Benchmark for C8H24Cl2CuN4O8 (P-1)

Volume
- lab: 9.29 Å³/atom (297 K, diffraction)
- calculated, rVV10: 8.596 Å³/atom
- calculated, r2SCAN+D3(BJ): 8.493 Å³/atom
- calculated, r2SCAN+rVV10: 8.434 Å³/atom